Calculations on Ag4NiIn3 [P2/m] (+3% biaxial strain in the (100) plane, other dimensions held) with PBEsol yield a computed E_g of 0.0 eV. With r²SCAN, we obtain for L10 NiFe (-1.5% uniaxial strain along [100]) (remark: not the ground state) a computed E_g of 0.0 eV. With HSE06, we obtain for Cr3 Cs1 K2 Te6 [C2/m] (spins alternating (100) planes) (remark: doubtful: the k-points may have missed a band edge, or a crossing of bands) a computed E_g of 0.8 eV. With PBEsol+DMFT, we obtain for double perovskite Ba2LuRuO6 (started as R-3) (remark: not the ground state) a computed E_g of 1.2 eV. Calculations on As1 Os1 P1 [P2/m] with HSE06 yield a computed E_g of 1.2 eV. With HSE06, we obtain for In5 Pd1 Y3 [P-62m] (-0.75% uniaxial strain along [1-100]) a computed E_g of 0.0 eV. With SCAN, we obtain for B4 Nb3 [Immm] a computed E_g of 0.0 eV. In experiments on it, the band gap is 0 eV (metallic, no gap). With r2SCAN+D3(BJ), we obtain for S6 Ta1 W2 [Cm] (-1.6% uniaxial strain along [010]) a computed E_g of 0.0 eV. Calculations on bismuth oxytelluride [I4/mmm] (+0.8% biaxial strain in the (100) plane) with HSE06 (remark: doubtful) yield a computed E_g of 0.2 eV. Calculations on Al1 C1 Lu1 [Cmcm] with HSE06 yield a computed E_g of 0.0 eV. With DD-r2SCANH, we obtain for ordered Mg0.75Cd0.25TiN2 [P1] a computed E_g of 3.5 eV. Calculations on Al2 C2 Cr1 V3 [P3m1] with SCAN+rVV10 yield a computed E_g of 0.0 eV. Calculations on C4 O1 S5 [Pc] (at 2 GPa) with r2SCAN+D3(BJ)-ATM+SOC yield a computed E_g of 1.6 eV. With HSE06, we obtain for Ge1 Sb1 Te3 [P21/m] (+0.75% shear strain between [010] and [100]) a computed E_g of 0.0 eV. With HSE06, we obtain for Cr1 Mn1 Mo2 [Fm-3m] a computed E_g of 0.0 eV. With LMBJ, we obtain for O4 Te1 Tl2 [I4/mmm] a computed E_g of 1.6 eV. Calculations on ordered Cd0.5Hg0.25Zn0.25S [Cm] with r2SCAN0 yield a computed E_g of 2.6 eV. Calculations on Se1 Sn3 Te2 [P-3m1] (on the lattice of Ge3SeTe2) with LDA yield a computed E_g of 0.0 eV. Calculations on Ge2N2O [Imm2] (+2% biaxial strain in the (100) plane) with HSE06@PBE yield a computed E_g of 3.9 eV. With HSE06+D3(BJ), we obtain for C28H14O6 [P21/c] (at 4 GPa) a computed E_g of 1.0 eV. Calculations on CuPt-ordered InGaSb2 [R3m] with LAK yield a computed E_g of 0.0 eV. Measurements on Ga0.5In0.5Sb (alloy, F-43m) find a band gap of 0.34 eV. With WC, we obtain for hexagonal La2O3 [P-3m1] (+1.2% shear strain between [0001] and [1-100]) a computed E_g of 3.8 eV. As measured, unstrained La2O3 (P-3m1) has a band gap of 6.0 eV (indirect, approximate). With HSE06, we obtain for Cl8 Hg2 In2 Pd1 [C2/m] a computed E_g of 2.2 eV. With HSE06, we obtain for Nb3Ir [Pm-3n] (+2.4% biaxial strain in the (111) plane) a computed E_g of 0.0 eV. In the lab, unstrained Nb3Ir (Pm-3n) shows a band gap of 0 eV (a metal, no gap).